Task: estimate the r2SCAN result for CuSc5Se4 (I4/m).
Answer: average volume per atom 20.1 Å³/atom

Q: What does HSE06 give for AcAs (Fm-3m, no. 225)?
A: The average volume per atom is 33.2 Å³/atom.

Task: estimate the r2SCAN result for Sc2MoO6 (P4_2/mnm, no. 136).
Answer: average volume per atom 11.7 Å³/atom

Q: What does r2SCAN give for Fe8In2Si (C2/m, no. 12)?
A: The average volume per atom is 13.4 Å³/atom.

Q: What does r2SCAN give for CaZnGa4 (Cmcm, no. 63)?
A: The average volume per atom is 18.9 Å³/atom.

Q: What does r2SCAN give for Cr4AlB6 (Cmmm, no. 65)?
A: The average volume per atom is 8.5 Å³/atom.

Task: estimate the r2SCAN result for MnPtO4 (I41md).
Answer: average volume per atom 10.1 Å³/atom

Task: estimate the r2SCAN result for InGeSe3 (P-31m, no. 162).
Answer: average volume per atom 26.9 Å³/atom

Q: What does r2SCAN give for NbMo7 (Fm-3m)?
A: The average volume per atom is 16.1 Å³/atom.

Q: What does r2SCAN+rVV10 give for half-Heusler TiFeSb?
A: The average volume per atom is 17.8 Å³/atom.

Q: What does r2SCAN+U give for Fe11TiO16 (Pnnm, no. 58)?
A: The average volume per atom is 10.8 Å³/atom.

Q: What does r2SCAN give for Sc4SiS2 (R-3m)?
A: The average volume per atom is 20.0 Å³/atom.

Q: What does r2SCAN+rVV10 give for Na2Tl3Bi (C2/m, no. 12)?
A: The average volume per atom is 28.0 Å³/atom.

Q: What does r2SCAN give for BaAgIn6 (P4/mmm, no. 123)?
A: The average volume per atom is 27.8 Å³/atom.

Task: estimate the PBEsol result for Heusler ErCu2In.
Answer: average volume per atom 17.1 Å³/atom
Experiment gives it a volume of 17.58 Å³/atom (diffraction).

Task: estimate the r2SCAN result for omega-RuCu2Al7.
Answer: average volume per atom 15.1 Å³/atom

Task: estimate the r2SCANh result for disodium ditungstate (Cmc2_1, no. 36).
Answer: average volume per atom 12.5 Å³/atom
Experiment gives Na2W2O7 (Cmce) a volume of 14.36 Å³/atom (diffraction).

Task: estimate the r2SCAN+U result for LiYNiF6 (P4_2nm, no. 102).
Answer: average volume per atom 12.5 Å³/atom

Task: estimate the r2SCAN+rVV10 result for Ba3ThS7 (Imm2, no. 44).
Answer: average volume per atom 28.2 Å³/atom

Q: What does optB86b-vdW give for BaSi (Cmcm)?
A: The average volume per atom is 30.6 Å³/atom.
Measurements on it find a volume of 30.97 Å³/atom (diffraction).

Q: What does HSE06 give for Sn2MoO6 (P2_1/c, no. 14)?
A: The average volume per atom is 11.8 Å³/atom.

Q: What does r2SCAN give for HfReSi (P-62m)?
A: The average volume per atom is 15.7 Å³/atom.

Q: What does r2SCAN give for HoRh6Ge4 (P-6m2)?
A: The average volume per atom is 15.3 Å³/atom.

Q: What does r2SCAN give for Hg4Se3S (Pmn21)?
A: The average volume per atom is 28.7 Å³/atom.